Computed values

SevenNet-0+D3(BJ) (machine-learned potential) predicts that K$_{2}$SrSnTe$_{4}$ in I$\bar{4}$2m (uniaxial strain ε = +1.5% along [100]) has a volume per atom of 34.2 Å³/atom. DFT (r2SCAN) gives SnPbSi$_{2}$O$_{8}$ in P2/m a volume per atom of 10.3 Å³/atom. MACE-MPA-0 (machine-learned potential) predicts that BaLa$_{2}$YRu in P4/mmm has a volume per atom of 36.1 Å³/atom. PET-OMat-S (machine-learned potential) predicts that LiBaAs in P63/mmc has a volume per atom of 27.7 Å³/atom. DFT (LDA) predicts that Y2GeBr2 in C2/m has a volume per atom of 26.7 Å³/atom. DFT-PBEsol gives LaPtIn$_{3}$ in I4mm a volume per atom of 24.2 Å³/atom. DFT (r2SCAN) predicts that ZnCdGeSe$_{4}$ in I$\bar{4}$ has a volume per atom of 26.6 Å³/atom. hybrid DFT (HSE06) predicts that BaHgS$_{2}$ in R$\bar{3}$m has a volume per atom of 39.2 Å³/atom. In the lab, BaHgS2 (Pmc21) shows a volume of 27.86 Å³/atom (296 K, diffraction). DFT (r2SCAN) gives CaRhZn in Imma a volume per atom of 17.9 Å³/atom. MS2 predicts that Sr2AuAg in P4/mmm has a volume per atom of 28.4 Å³/atom. hybrid DFT (HSE06) predicts that NbAu$_{5}$ in Cmmm has a volume per atom of 17.6 Å³/atom. DFT-PBEsol gives PtRh$_{3}$Cu$_{2}$Al$_{6}$ in I4mm a volume per atom of 13.2 Å³/atom.